Task: estimate the DFT-r2SCAN result for chalcopyrite ZnSnP2 (space group I-42d).
Answer: calculated direct band gap 1.25 eV
Experiment gives ZnSnP2 (I-42d) a band gap of 1.66 eV (298 K, direct).

Q: What does DFT-r2SCAN give for K<sub>2</sub>P<sub>4</sub>O<sub>11</sub> (space group P1)?
A: The calculated direct band gap is 5.65 eV.

Q: What does DFT-HSE06 give for Rb<sub>2</sub>PdTe<sub>2</sub> (space group Immm)?
A: The calculated direct band gap is 2.02 eV.

Task: estimate the DFT-HSE06 result for CuTeSeBr (space group P2<sub>1</sub>2<sub>1</sub>2<sub>1</sub>).
Answer: calculated direct band gap 1.72 eV and calculated SOC-corrected band gap 1.49 eV

Task: estimate the DFT-HSE06 result for LaTiTaO<sub>6</sub> (space group P-31c).
Answer: calculated direct band gap 5.29 eV

Task: estimate the DFT-HSE06 result for SrLuCuSe<sub>3</sub> (space group Cmcm).
Answer: calculated direct band gap 2.22 eV, mass density 6.50 g/cm^3 and decomposition energy (negative if stable) -42 meV/atom

Task: estimate the DFT-HSE06 result for Cs2LiI3 (space group Cmcm).
Answer: calculated direct band gap 4.94 eV

Task: estimate the HSEsol result for Cu<sub>2</sub>MgHfTe<sub>4</sub> (space group Cmm2).
Answer: calculated direct band gap 0.28 eV, mass density 7.24 g/cm^3 and decomposition energy (negative if stable) 109 meV/atom

Task: estimate the DFT-HSE06 result for RbMgI3 (space group Pnma).
Answer: calculated direct band gap 4.25 eV

Q: What does DFT-HSE06 give for BPS<sub>3</sub> (space group P2<sub>1</sub>3)?
A: The calculated direct band gap is 3.70 eV.

Q: What does r2SCAN+U give for NiMnF<sub>4</sub> (space group Pmc2<sub>1</sub>)?
A: The calculated direct band gap is 3.38 eV.

Q: What does DFT-HSE06 give for S<sub>2</sub>O<sub>3</sub>Cl<sub>4</sub> (space group P3)?
A: The calculated direct band gap is 3.37 eV.

Task: estimate the DFT-r2SCAN result for CdB2O4 (space group C2/c).
Answer: calculated direct band gap 4.40 eV

Task: estimate the DFT-r2SCAN result for BeB<sub>2</sub>C<sub>4</sub> (space group Cm).
Answer: calculated direct band gap 0.78 eV

Task: estimate the DFT-HSE06 result for LuAuO<sub>2</sub> (space group R-3m).
Answer: calculated direct band gap 3.54 eV, mass density 10.62 g/cm^3 and decomposition energy (negative if stable) 31 meV/atom

Task: estimate the DFT-HSE06 result for W3Se2S4 (space group Cmcm).
Answer: calculated direct band gap 1.72 eV

Q: What does DFT-HSE06 give for KLaHf2O6 (space group I-42m)?
A: The calculated direct band gap is 5.64 eV.

Task: estimate the DFT-r2SCAN result for LiZr<sub>2</sub>N<sub>3</sub> (space group C2/m).
Answer: calculated direct band gap 1.13 eV

Task: estimate the r2SCAN+rVV10 result for K<sub>2</sub>NaBi (space group P6<sub>3</sub>/mmc).
Answer: calculated direct band gap 0.38 eV

Q: What does DFT-PBE give for NaGd<sub>2</sub>CuS<sub>4</sub> (space group R3m)?
A: The calculated direct band gap is 1.14 eV.

Q: What does DFT-HSE06 give for Lu<sub>2</sub>TaO<sub>4</sub>(AsO<sub>4</sub>) (space group I-4)?
A: The calculated direct band gap is 6.19 eV.

Task: estimate the DFT-HSE06 result for LiInSe<sub>2</sub> (space group P-42c).
Answer: calculated direct band gap 2.30 eV
In the lab, LiInSe2 (Pna21) shows a band gap of 2.83 eV (300 K, UV-vis-NIR transmission).

Q: What does DFT-HSE06 give for Cr<sub>2</sub>O<sub>3</sub>F (space group Amm2)?
A: The calculated direct band gap is 0.91 eV and the mass density is 4.78 g/cm^3.

Q: What does DFT-HSE06 give for NaNbS<sub>2</sub> (space group P6<sub>3</sub>/mmc)?
A: The calculated direct band gap is 1.83 eV, the mass density is 4.24 g/cm^3 and the decomposition energy (negative if stable) is -69 meV/atom.